Computed values

[CHGNet 0.3.0 (machine-learned potential)] Al3GaN4 (P3m1), at 3 GPa: volume = 10.7 Å³/atom
[GGA-PBEsol] CsSbP2O8 (P-3), +1.6% uniaxial strain along [0001]: volume = 15.8 Å³/atom; vs experimental value: unstrained CsSbP2O8 (P-3): volume = 15.50 Å³/atom (293 K, diffraction)
[GFN1-xTB (tight binding)] Si3CGe2 (Imm2), +4.5% biaxial strain in the (001) plane: volume = 19.0 Å³/atom
[GGA-PBE] GaAlAsSb (R3m): volume = 26.7 Å³/atom
[optB88-vdW] titanium orthosilicate (TiSiO4) (I-4) (remark: doubtful: it relaxed to a cell whose proportions differ from the given one's by over 8%): volume = 17.2 Å³/atom
[PBE+D3(BJ)] monoclinic barium bismuthate (C2/m), +1% equibiaxial strain in (100): volume = 17.4 Å³/atom; vs experimental value: unstrained BaBiO3 (C2/m): volume = 16.51 Å³/atom (diffraction)
[GGA-PBE] Pb3HfSn2O9 (Cmmm): volume = 14.2 Å³/atom
[GGA-PBE] WMoO6 (Pmm2): volume = 14.4 Å³/atom